First-principles data

Task: estimate the MS2 result for Cd2Al2S4Se (P-3m1) (remark: doubtful: it includes the strain energy of another functional's geometry).
Answer: ΔE_f -0.88 eV/atom

Q: What does DFT (r2SCAN) give for Ba2CaTaO6 (C2/m)?
A: The ΔE_f is -3.09 eV/atom.

Q: What does PET-OMAD-S (machine-learned potential) give for Zn4GeSb3 (Pm-3m)?
A: The ΔE_f is 0.18 eV/atom.

Q: What does N12 give for Pb3STe2 (P-3m1)?
A: The ΔE_f is -0.34 eV/atom.

Q: What does DFT (LDA) give for Y3Al5O12 garnet (remark: doubtful: it includes the strain energy of another functional's geometry)?
A: The ΔE_f is -3.82 eV/atom.
Measurements on it find a formation enthalpy of -7177 kJ/mol (298 K, calorimetry).

Task: estimate the MACE-MPA-0 (machine-learned potential) result for RuRh3Al4 (P4/mmm).
Answer: ΔE_f -1.03 eV/atom

Task: estimate the DFT-PBEsol result for Ca3MgMo4O16 (C2).
Answer: ΔE_f -2.52 eV/atom

Task: estimate the DFT (r2SCAN) result for SrNb2Se6 (P-31m).
Answer: ΔE_f -1.08 eV/atom

Task: estimate the hybrid DFT (HSE06) result for ordered In0.5Al0.5Se (P4/mmm) (remark: doubtful: it includes the strain energy of another functional's geometry).
Answer: ΔE_f -0.40 eV/atom

Task: estimate the hybrid DFT (HSE06) result for Mo2WMn6Si3 (C2/m).
Answer: ΔE_f 0.53 eV/atom

Task: estimate the DFT (r2SCAN) result for NbPt6Zn (P4/mmm).
Answer: ΔE_f -0.61 eV/atom

Task: estimate the DFT (r2SCAN) result for TaNbInB (P-3m1).
Answer: ΔE_f -0.47 eV/atom

Task: estimate the hybrid DFT (HSE06) result for NbMnAl (P63/mmc) (FM) (remark: doubtful).
Answer: ΔE_f -0.20 eV/atom

Task: estimate the DFT (LDA) result for U2SbN2 (P-3m1) (remark: doubtful).
Answer: ΔE_f -1.24 eV/atom

Task: estimate the DFT (r2SCAN) result for In3Ag2Co2Sb3 (P3m1).
Answer: ΔE_f 0.05 eV/atom

Task: estimate the vdW-DF3-opt1 result for Cd3S2Se (P63mc) (remark: doubtful: it includes the strain energy of another functional's geometry).
Answer: ΔE_f -0.67 eV/atom